Computed values

[GGA-PBEsol] PbLu₃C (space group Pm-3m, no. 221): V/N = 21.0 Å³/atom
[BEEF-vdW] Au₂InSb (space group Amm2, no. 38): N(E) within ~0.4 eV of EF = 0.412 states/eV per atom
[DFT-LDA] Mo₂NbZrSiGe (space group Pm, no. 6), 1:1 superlattice (remark: doubtful: it includes the strain energy of another functional's geometry): formation energy from the elements = -0.56 eV atom⁻¹
[r²SCAN] ordered Ta₀.₅Nb₀.₅Ir₃ (space group P-3m1, no. 164), 2:2 superlattice: formation energy from the elements = -0.71 eV atom⁻¹
[r²SCAN] ordered ZrTaPt₂Si₀.₅Ge₁.₅ (space group Pm, no. 6), 1:1 superlattice: formation energy from the elements = -0.81 eV atom⁻¹
[MS0] In3GaTeSeS2 (space group Pm), 1 + 1 superlattice (remark: doubtful: it includes the strain energy of another functional's geometry): formation energy from the elements = -0.42 eV atom⁻¹
[r2SCAN+D3(BJ)] USb2O6 (space group C2/m): directionally averaged hole effective mass (harmonic mean) = 0.944 m_0
[r2SCAN+rVV10] SrH₂S₂, 2D sheet (remark: doubtful: it includes the strain energy of another functional's geometry): formation energy from the elements = -1.05 eV atom⁻¹
[GLLB-SC] ordered Mg₀.₅Zn₀.₅S₀.₂₅Se₀.₇₅ (space group Cm, no. 8): directionally averaged hole effective mass (harmonic mean) = 0.426 m_0
[HSE] CdAgCuAuSc₄ (space group R3m, no. 160), 1:1 superlattice: N(E) within ~0.4 eV of EF = 0.548 states/eV per atom
[HISS+SOC] Ti6AlSn (space group P-3m1), 2 + 2 superlattice: calculated electronic band gap = 0.00 eV
[PBEsol+SOC] Ir₅WTa₆ (space group Cmmm, no. 65): N(E) within ~0.4 eV of EF = 0.912 states/eV per atom
[AM05] RbCuC2 (space group P4/mmm): formation energy from the elements = 0.36 eV atom⁻¹
[DFT-LDA] ordered PtIn₀.₅Ga₀.₅Si (space group P-4m2, no. 115), 1:1 superlattice: N(E) within ~0.4 eV of EF = 0.330 states/eV per atom
[GGA-PBEsol] SnGeSi6 (space group I-4), 1 + 1 superlattice: V/N = 21.9 Å³/atom
[SOGGA] Co4Ni4N (space group Pmm2), 2 + 2 superlattice: calculated electronic band gap = 0.00 eV
[vdW-DF2] PtCsFrH₂ (space group P4/nmm, no. 129), 4:4 superlattice: electron effective mass m* = 0.41 m_0
[r²SCAN] PbSnCa₂AsP (space group P4mm, no. 99), 1:1 superlattice: formation energy from the elements = -0.83 eV atom⁻¹
[r²SCAN] PdPtAuZn (space group P4/mmm), 1 + 1 superlattice: V/N = 15.3 Å³/atom
[r²SCAN] Pt₂Nb (space group Immm, no. 71): calculated electronic band gap = 0.00 eV
[r²SCAN] chalcopyrite CuBSe₂: V/N = 16.9 Å³/atom
[GGA-PBEsol] half-Heusler PtYbSb: N(E) within ~0.4 eV of EF = 5.403 states/eV per atom, GH = 38.17 GPa, Hill Young's modulus EH = 101.2 GPa, second-order elastic constant C11 = 152.1 GPa, second-order elastic constant C12 = 69.52 GPa, second-order elastic constant C44 = 36.23 GPa
[DFT-LDA] NiCo (space group P4/nmm, no. 129): N(E) within ~0.4 eV of EF = 1.263 states/eV per atom, spin polarization around the Fermi energy = -56.86 %, largest on-site spin moment = 1.627 μ_B; vs observed: NiCo (alloy, Fm-3m): ordered moment = 1.8 μB (for Co, neutron diffuse scattering)
[r²SCAN] AgAuCu4 (space group C2/m), 2 + 2 superlattice: calculated electronic band gap = 0.00 eV
[DFT-LDA] In₃AgAs₂Se₂ (space group P-4m2, no. 115) (remark: doubtful: it includes the strain energy of another functional's geometry): formation energy from the elements = -0.26 eV atom⁻¹
[r²SCAN] Ni2AlSi2 (space group P-3m1): calculated electronic band gap = 0.00 eV
[HSE] VCaSrO₃ (space group P2/m, no. 10), 1:1 superlattice (remark: not the ground state): mean nearest-neighbour (NN) distance of calcium for a coordination number of 6 = 2.430 Å, mean nearest-neighbour (NN) distance of strontium for a coordination number of 6 = 2.458 Å
[mBJ] Al₂CuAgSe₂Te₂ (space group C2, no. 5): calculated electronic band gap = 1.71 eV
[DFT-LDA] beta-GaN: orientationally averaged electronic relative permittivity εr,∞ = 5.760, n∞ (orientational average) = 2.400, refractive index difference ne − no = 0.000; vs observed: electronic permittivity = 5.35 (zinc blende, single crystal, 300 K), refractive index = 2.3 (zincblende, at 1550 nm)
[optB88-vdW] ordered NiZr₀.₅Ti₀.₅ (space group C2/m, no. 12), 2:2 superlattice: calculated electronic band gap = 0.00 eV
[PET-OMat-S (machine-learned potential)] Pt₃Rb₂Se₂S₂ (space group Fmm2, no. 42), 1:1 superlattice: Debye temperature from elastic wave velocities = 90.72 K
[PET-MAD-S 1.6 (machine-learned potential)] AgAl (space group P-6m2, no. 187), 1:1 superlattice: incompressibility = 92 GPa